DFT results

| crystal | symmetry | system | functional | remark | result | observed |
|---|---|---|---|---|---|---|
| rhombohedral GeSc2S2Te2 | No. 160 | under an applied pressure of 1.5 GPa | rVV10 | - | mean atomic volume 25.8 Å3/atom | - |
| La2ScAlO6 | P4/mmm | at 4 GPa | r²SCAN | - | calculated minimum direct band gap 3.520 eV | - |
| SnO | - | two-dimensional crystal, isotropic in-plane strain of +1.5% | SevenNet-0 (machine-learned potential) | - | energy relative to the unstrained structure 3.525 meV/atom; average in-plane stress σ_2D (+ tensile, − compressive) 0.968 N/m | - |
| hexagonal InGaTe2 | No. 186 | - | HSE06@PBE | - | calculated minimum direct band gap 0.802 eV | - |
| monoclinic In2GaAlN4 | No. 6 | uniaxial strain ∥ [010]: +2% | GFN1-xTB (tight binding) | - | energy relative to the unstrained structure 1.721 meV/atom; uniaxial stress (tension positive) 1.971 GPa | - |
| monoclinic Ba2BiTaO6 | No. 14 | - | GGA-PBEsol | - | E_f -2.49 eV per atom | - |
| 2H-PbI2 | - | (0001) biaxial strain, ε_∥ = -2.25%, ε_⊥ = 0 | PET-OMat-S+D3(BJ) (machine-learned potential) | - | energy relative to the unstrained structure 4.664 meV/atom; average in-plane normal stress (+ tensile, − compressive) -0.835 GPa | - |
| bromellite (BeO) | - | uniaxial strain ∥ [0001]: -1.5% | GW (G₀W₀@PBE) | - | calculated VBM–CBM gap 10.37 eV | unstrained BeO (wurtzite, P63mc): band gap = 10.6 eV |
| InAlSb2 | P3m1 | +5.4% shear strain between [11-20] and [0001] | GGA-PBEsol | - | energy relative to the unstrained structure 5.531 meV/atom; tangential stress 1.025 GPa | - |
| orthorhombic LaSO | No. 64 | under biaxial strain of -1.5% in the (001) plane | HSE06@PBE | - | calculated VBM–CBM gap 2.60 eV | LaSO (Cmce): optical gap = 2.56 eV (the onset of absorption within the sulphur pairs, at an unstated temperature, by diffuse reflectance, on a powder) |
| monoclinic AuBiCl4 | No. 12 | - | PBE+D4 | - | mean atomic volume 28.8 Å3/atom | - |
| hexagonal BaAu2 | No. 191 | - | TPSS | - | mean atomic volume 27.9 Å3/atom | volume = 27.44 Å³/atom (diffraction) |
| tetragonal Na2CaSiO4 | No. 121 | - | GGA-PBEsol | - | CBM effective mass 0.45 m_e | - |
| rhombohedral CdGeN2 | No. 160 | - | GGA-PBE | - | cell length a 3.349 Å; cell length c 17.41 Å; ρ 6.274 g/cm^3; average nearest-neighbor distance ⟨d_NN⟩ 1.947 Å; min. N–1NN distance 1.771 Å; first-shell N bond distance (max.) 2.308 Å | - |
| hexagonal W3MoSe8 | No. 187 | under biaxial strain of -3% in the (0001) plane | LAK | - | CBM effective mass 0.42 m_e | - |
| hexagonal SiGe | No. 187 | (10-10) biaxial strain, ε_∥ = +2.4%, ε_⊥ = 0 | Tersoff (force field) | - | lowest optical-branch frequency at the BZ center (negative for an imaginary mode) 83.62 1/cm | - |
| tetragonal NiCuAl2 | No. 123 | under biaxial strain of +2% in the (001) plane | GGA-PBE | - | mean atomic volume 12.8 Å3/atom | - |
| trigonal Ga2AlN3 | No. 156 | under biaxial strain of +1% in the (11-20) plane | GGA-PBEsol | - | orientationally averaged effective hole mass (harmonic average) 0.585 m_e; energy relative to the unstrained structure 2.613 meV/atom; average in-plane normal stress (+ tensile, − compressive) 3.900 GPa | - |
| rhombohedral Al2S3 | No. 167 | under biaxial strain of -1.5% in the (0001) plane | TASK | - | calculated minimum direct band gap 3.834 eV | unstrained Al2S3 (α, P61): band gap = 4.1 eV (300 K) |
| InAlAsSb | P3m1 | - | PW91 | doubtful | elastic modulus C44 20.44 GPa; Poisson's ratio (Voigt–Reuss–Hill average) 0.287; Vickers hardness predicted by an empirical model 3.691 GPa; polycrystalline P-wave velocity 4.190 km s⁻¹; aggregate shear-wave velocity V_S 2.290 km s⁻¹; θ_D from elastic constants 244.3 K | - |
| rock-salt ZrN | Fm-3m | - | PET-MAD-S 1.6 (machine-learned potential) | without LO-TO splitting | top zone-centre optical mode 474 1/cm | - |
| orthorhombic Rb2Sr2Cl3I3 | No. 47 | - | rev-vdW-DF2 | - | E_f -2.13 eV per atom | - |
| cubic LiInIr4O8 | No. 216 | - | GGA-PBE | - | near-Fermi-level density of states (DOS, window half-width ≈ 0.4 eV) 0.305 states/eV per atom | - |
| orthorhombic CrTaO2S2 | No. 65 | - | GGA-PBE | - | E_f -1.45 eV per atom | - |